crystal  space group  system  theory  remark  computed smallest direct gap [eV]  observed
NbTaK$_2$O$_6$  P4/mmm, no. 123  -  rev-vdW-DF2  -  1.883  -
Zr$_3$Hf$_2$O$_{10}$  C2/m, no. 12  -  PBE0@PBE  -  6.282  -
SnBiSbTe4  -  sheet, +2% uniaxial strain in its plane, at right angles to a shortest lattice vector  LAK  -  0.865  -
As4Se3S3  -  sheet, +1% uniaxial strain along a shortest lattice vector  GLLB-SC  -  3.315  -
aurivilliusite (Hg$_2$OI)  -  -  PBE+D3(BJ)  -  0.989  -
Ga$_2$Si$_2$O$_7$  Fd$\bar{3}$m, no. 227  at p = 6 GPa  HSE03  -  3.875  -
BiSb$_3$Te$_6$  R3m, no. 160  -  r²SCAN+D4  doubtful: the gap is so narrow that the bands may be crossed or inverted  0.141  BiSb3Te6 (alloy, R-3m): band gap 0.17 eV (FTIR absorption edge)
trigonal Se  P3$_2$21, no. 154  -  DFT (LDA)  doubtful: the gap is so narrow that the bands may be crossed or inverted  0.170  smallest direct gap 1.95 eV (at an unstated temperature)